formula & symmetry & theory & remark & E$_{f}$ [eV per atom] & expt. \\
\hline
Pt$_{2}$Al$_{3}$ & P$\bar{3}$m1 & PBEsol & doubtful: it includes the strain energy of another functional's geometry & -1.00 & formation enthalpy -475 kJ/mol (quoted from the de Boer and Pretorius compilations) \\
Co$_{2}$CdSi & P4/mmm & PBEsol & doubtful: it includes the strain energy of another functional's geometry & -0.27 & - \\